crystal  symmetry  case  experiment  theory  remark  result
LaPtSbO₆  #149  ε_biax = +1.6% in the (0001) plane, all other strains zero  -  DFT (PBEsol)  -  E(ε) − E(0) 8.221 meV per atom; avg. in-plane stress (+ = tension) 5.767 GPa
purple plague (AuAl2)  Fm-3m  -  -  SevenNet-l3i5 (machine-learned potential)  without LO-TO splitting  maximum zone-center phonon frequency (no LO-TO splitting) 227 cm-1
CaLaIr  #107  -  -  HSE06 hybrid DFT  doubtful  D(E) averaged from about 0.2 eV below to about 0.2 eV above EF 0.590 states/eV per atom; average Fermi velocity 2.262 10⁵ m/s
Ba₃PtO₄  #139  under biaxial strain of +0.5% in the (001) plane  -  HSE06 hybrid DFT  -  volume 18.3 A^3/atom
V₃Zn₆Al₂Ga  #12  under biaxial strain of -2.25% in the (001) plane  -  SOGGA11  -  D(E) averaged from about 0.4 eV below to about 0.4 eV above EF 0.434 states/eV per atom; E(ε) − E(0) 11.77 meV per atom; avg. in-plane stress (+ = tension) -5.698 GPa
ordered Zn₀.₇₅Cd₀.₂₅S  #38  -  -  DFT (PBEsol)  without LO-TO splitting  maximum zone-center phonon frequency (no LO-TO splitting) 347 cm-1
Sc₂ZnHfO₆  #146  -  -  LDA+U  -  volume 11.2 A^3/atom
Ca₄SnPbTe₆  #12  -  -  optPBE-vdW  -  directionally averaged hole effective mass (harmonic mean) 0.225 mₑ; ω_max(Γ) of the simulation cell 185.4 cm-1; mixing enthalpy with respect to Immm Ca₂SnTe₃ and Immm Ca₂PbTe₃ 0.122 meV per atom
hexagonal close-packed zinc metal  -  -  -  r2SCAN meta-GGA  -  product of resistivity and electron mean free path along the c direction 7.370 10⁻¹⁶ Ω m²
Hf₂Ge  #140  +1.5% axial strain in the [100] direction  -  PET-OMat-S (machine-learned potential)  -  volume 19.6 A^3/atom
Hf3Se  Cmcm  -  -  HSE06 hybrid DFT  without LO-TO splitting  maximum zone-center phonon frequency (no LO-TO splitting) 208 cm-1
Fr₂K₂OI₂  #139  -  -  DFT (PBEsol)  -  conduction-band effective mass 0.29 mₑ
Ga₂AlBAs₄  #111  -  -  HSEsol  -  calculated Eg (direct) 1.666 eV
ZrV₂CuN  #123  lattice fixed to that of ZrTi₂CuN  -  r2SCAN meta-GGA  -  wavenumber of the lowest-lying optical phonon at the Brillouin zone centre (negative if imaginary) 85.66 cm-1
NbSiC₂  #160  -  -  r²SCAN-L  -  D(E) averaged from about 0.2 eV below to about 0.2 eV above EF 0.469 states/eV per atom; average Fermi velocity 3.185 10⁵ m/s
Ba₈P₄SO  #12  -  -  DFT (PBEsol)  doubtful  conduction-band effective mass 0.49 mₑ
ScCo₂Pb  #225  -  -  DFT (PBEsol)  -  volume 15.0 A^3/atom
ordered In₀.₅Ga₀.₅N  #160  -  In0.5Ga0.5N (alloy, wurtzite, P63mc): band gap 1.75 eV (film, 295 K, optical absorption)  HSE06 hybrid DFT  -  calculated band gap 1.18 eV
In₅GaP₄Sb₂  #21  -0.5% axial strain in the [010] direction  -  HSE06 hybrid DFT  without LO-TO splitting  maximum zone-center phonon frequency (no LO-TO splitting) 333 cm-1
LiAgAl₂S₄  #82  -  -  HSEsol  -  C13 52.42 GPa; C33 77.19 GPa; C44 33.55 GPa; isotropic Poisson ratio (VRH) 0.327; speed of sound (longitudinal, polycrystalline) 5.474 km/s; polycrystalline shear wave velocity 2.778 km/s
CrNiSe₂  #162  -  -  r2SCAN meta-GGA  not the ground state; doubtful  wavenumber of the lowest-lying optical phonon at the Brillouin zone centre (negative if imaginary) -292.5 cm-1
NbPO5  P4/nmm  +1.6% biaxial strain in the (100) plane, other dimensions held  -  DD-RSH-CAM  -  calculated band gap 6.77 eV
TiRhCuSn  #216  -  -  DFT (PBEsol)  without LO-TO splitting  maximum zone-center phonon frequency (no LO-TO splitting) 208 cm-1
InGa₅P₅Sb  #156  under biaxial strain of +2.4% in the (0001) plane  -  rev-vdW-DF2  -  calculated band gap 0.00 eV